DFT results

Formula; Symmetry; Functional; Remark; Result; measured
CoVO3; P-1; r²SCAN+U; -; total magnetic moment per atom 0.0 μ_B/atom; -
NaNdSe2; Fd-3m; PBE; 4f levels left out; theoretical E_g 1.6 eV; -
Ti2N2ClF; P21/m; r²SCAN+rVV10; -; volume 15 Å3/atom; -
lithium tetrahydridoborate; Cc; r2SCAN; -; E_f -0.4 eV per atom; LiBH4 (Pnma): formation enthalpy = -45 kcal/mol (298 K)
CaCu5-type LaCo5; -; r2SCAN; -; "max. atomic moment 1.87 μB; magnitude of the spin polarization at the Fermi level 65 %; energy by which FM order is favored over the best competing order 124 meV per magnetic atom"; ordered moment = 1.6 μB (for Co, 293 K, time-of-flight neutron powder diffraction)
NaOs2P2; I4/mmm; r²SCAN+rVV10; -; E_f -0.4 eV per atom; -
Eu(OH)Cl; P3m1; PBE; -; volume 19 Å3/atom; -
HgGaCl4; P-1; PBE+D3; -; E_f -1.0 eV per atom; -
dirubidium chromium tetrachloride; I4/mmm; r²SCAN+U+rVV10; the magnetic order is undecided; total magnetic moment per atom 0.6 μ_B/atom; -
CaCd(CO3)2; P-6; HSE06; -; theoretical E_g 4.7 eV; -
RbNa2Zn3As3; P4/nmm; r2SCAN; -; E_f -0.5 eV per atom; -
Na2Mg3Cl8; R-3m; HSE06; -; theoretical E_g 6.6 eV; -
yttrium oxide hydroxide; Pmn21; r2SCAN; -; total magnetic moment per atom 0.0 μ_B/atom; -
Mn2FeCrO6; R3; r2SCAN; -; volume 10 Å3/atom; -
Cs2IrOCl5; Cmcm; r²SCAN+rVV10; -; total magnetic moment per atom 0.0 μ_B/atom; -
HfSn(PO4)2; C2; PBE; -; "density 4.10 g/cc; decomposition energy ΔE_d (compound minus competing phases) 8 meV atom⁻¹; crystal binding energy relative to isolated atoms 5.89 eV per atom"; -